First-principles data

formula & symmetry & case & theory & remark & result & measured \\
\hline
(010)-oriented NbO$_5$Ta surface & Cm & d$_{slab}$ = 9.6 Å & vdW-DF-C09 & doubtful: it includes the strain energy of another functional's geometry & surface energy γ 1.02 J/m² & - \\
HfSnS3Se & Cm & sheet, 1 layer & PET-OMAD-S (machine-learned potential) & doubtful: it includes the strain energy of another functional's geometry & heat of formation -0.93 eV/atom & - \\
CdH$_2$O$_2$ & P$\bar{3}$m1 & 2D slab, 3L & PBEsol+D3(BJ) & - & conduction band minimum below the vacuum level 2.39 eV & - \\
(110)-oriented B1 CTi surface & - & d$_{slab}$ = 9.1 Å & DFT-PBE & - & computed electronic band gap 0.00 eV & - \\
Co & Fm$\bar{3}$m & - & WC & - & DOS within ~0.4 eV of E$_F$ 1.078 states/eV per atom; spin polarization near the Fermi level -68.58 %; maximum site-projected spin moment 1.720 μB & Co (cubic close-packed (fcc), nanocrystalline, Fm-3m): ordered moment = 1.8 μB (film, 21.6 nm, for Co, 300 K, SQUID magnetometry) \\
(100)-oriented GeNiSiTi surface & Pmn2$_1$ & d$_{slab}$ = 3.8 Å & DFT-PBEsol & - & surface energy γ 1.42 J/m² & - \\
HfSiC2 & P63mc & - & HSE06@PBE & - & computed electronic band gap 1.81 eV & - \\
LiNiO$_7$P$_2$ & C2 & neutral P monovacancy, 33-atom host supercell, chemical potentials taken from the elemental phases & r²SCAN+rVV10 & doubtful: it includes the strain energy of another functional's geometry & ΔE$_f$ 10.94 eV & - \\